Formula & Symmetry & Case & Functional & Result & measured \\
\hline
Ti4PtNi3Si4 & Pm & biaxial ε_∥ = +1.2%, (001) plane & r²SCAN & lattice constant a 6.263 Å; lattice parameter b 3.720 Å; c-axis lattice parameter 7.021 Å; ρ 6.852 g cm⁻³; average nearest-neighbour interatomic distance 2.413 Å; shortest Si nearest-neighbour distance 2.272 Å & - \\
Tm2Ni3B2C4 & Cmmm & - & GGA-PBE & lattice constant a 7.428 Å; lattice parameter b 8.050 Å; c-axis lattice parameter 3.533 Å & - \\
PtNi3GeSi3 & Pm & biaxial ε_∥ = +0.5%, (001) plane & GGA-PBEsol & lattice constant a 5.260 Å; lattice parameter b 3.469 Å; c-axis lattice parameter 5.700 Å; ρ 8.430 g cm⁻³; average nearest-neighbour interatomic distance 2.308 Å; shortest Pt nearest-neighbour distance 2.371 Å & - \\
MgLu & Pm-3m & - & LDA & lattice constant a 3.615 Å; ρ 7.002 g cm⁻³; average nearest-neighbour interatomic distance 3.131 Å & a = 3.7 Å (CsCl type) \\
YAl3Ga2N6 & P3m1 & biaxial ε_∥ = -1.2%, (0001) plane & GGA-PBEsol & lattice constant a 2.976 Å; c-axis lattice parameter 14.79 Å; ρ 5.760 g cm⁻³; average nearest-neighbour interatomic distance 2.089 Å; shortest Y nearest-neighbour distance 2.290 Å; longest Y bond length in the first coordination shell 2.292 Å & - \\
Ce2YScO6 & P3m1 & pressurized to 8 GPa & GGA-PBEsol & lattice constant a 3.640 Å; c-axis lattice parameter 11.17 Å; ρ 6.611 g cm⁻³; average nearest-neighbour interatomic distance 2.206 Å; shortest O nearest-neighbour distance 2.003 Å; longest O bond length in the first coordination shell 2.974 Å & - \\
BaMoP2O8 & C2/m & biaxial ε_∥ = +0.8%, (001) plane & GGA-PBEsol & lattice constant a 8.437 Å; lattice parameter b 5.310 Å; c-axis lattice parameter 7.672 Å; ρ 4.098 g cm⁻³; average nearest-neighbour interatomic distance 1.679 Å; shortest O nearest-neighbour distance 1.518 Å & BaMoP2O8 (C2/m): a = 8.211, b = 5.276, c = 7.816 Å (diffraction structure refinement, on the paper's own axes) \\
Ag2CdGeO4 & P-3m1 & - & PBE+D3(BJ) & lattice constant a 3.077 Å; c-axis lattice parameter 12.63 Å; ρ 7.452 g cm⁻³; average nearest-neighbour interatomic distance 2.195 Å & - \\
SiGe & P3m1 & +2.4% uniaxial strain along [11-20] & GGA-PBEsol & lattice constant a 3.927 Å; c-axis lattice parameter 12.81 Å; ρ 3.851 g cm⁻³; average nearest-neighbour interatomic distance 2.387 Å; shortest Ge nearest-neighbour distance 2.403 Å; longest Ge bond length in the first coordination shell 2.473 Å & - \\
lead zirconate titanate 50/50 & I4mm & - & GGA-PBE & lattice constant a 5.614 Å; c-axis lattice parameter 9.279 Å; ρ 7.375 g cm⁻³; average nearest-neighbour interatomic distance 2.032 Å & - \\
Cd2Ni2Ta2O9 & P-3c1 & - & PBE+U & lattice constant a 5.344 Å; c-axis lattice parameter 14.92 Å & - \\
Ti5CoSb3 & P63/mcm & - & GGA-PBE & lattice constant a 8.186 Å; c-axis lattice parameter 5.452 Å & - \\